Ru₂Co₃Ag (P4/mmm)
functional: HSE06
remark: doubtful: it relaxed to a cell whose proportions differ from the given one's by over 8%; without LO-TO splitting
highest phonon wavenumber at q = 0 (without LO–TO splitting): 257 cm⁻¹

Ti3Te2Se (R32)
functional: PET-OMat-S (machine-learned potential)
remark: without LO-TO splitting
highest phonon wavenumber at q = 0 (without LO–TO splitting): 273 cm⁻¹

NaCu3TiS4 (P-43m)
functional: PET-OMat-S (machine-learned potential)
remark: without LO-TO splitting
highest phonon wavenumber at q = 0 (without LO–TO splitting): 454 cm⁻¹

CClN (Pmmn), at 1.5 GPa
functional: LDA
remark: without LO-TO splitting
highest phonon wavenumber at q = 0 (without LO–TO splitting): 2243 cm⁻¹
observed: CClN (Pmmn) at ambient pressure: highest zone-centre phonon = 2210 cm⁻¹ (polycrystal, 78 K, Raman)

TlBiS2 (R3m)
functional: HISS
remark: without LO-TO splitting
highest phonon wavenumber at q = 0 (without LO–TO splitting): 259 cm⁻¹

AuAlSiSe₄ (I4̄)
functional: HSE12
remark: without LO-TO splitting
highest phonon wavenumber at q = 0 (without LO–TO splitting): 435 cm⁻¹

CuHg₂GaTe₃S (Cm), +3.6% biaxial strain in the (001) plane, other dimensions held
functional: PBEsol
remark: without LO-TO splitting
highest phonon wavenumber at q = 0 (without LO–TO splitting): 255 cm⁻¹

PbGa₂S₂Se₂ (Cccm)
functional: PBEsol
remark: without LO-TO splitting
highest phonon wavenumber at q = 0 (without LO–TO splitting): 368 cm⁻¹

Mo2Co3Ag (P-6m2)
functional: MACE-MPA-0 (machine-learned potential)
remark: without LO-TO splitting
highest phonon wavenumber at q = 0 (without LO–TO splitting): 188 cm⁻¹

TiNbIn (I4mm)
functional: HSE06
remark: without LO-TO splitting
highest phonon wavenumber at q = 0 (without LO–TO splitting): 230 cm⁻¹

Sc₄ZrTiIn₆ (I4/mmm)
functional: r2SCAN
remark: without LO-TO splitting
highest phonon wavenumber at q = 0 (without LO–TO splitting): 247 cm⁻¹

Mg₂Pb₃ (R3̄m)
functional: PBEsol
remark: without LO-TO splitting
highest phonon wavenumber at q = 0 (without LO–TO splitting): 195 cm⁻¹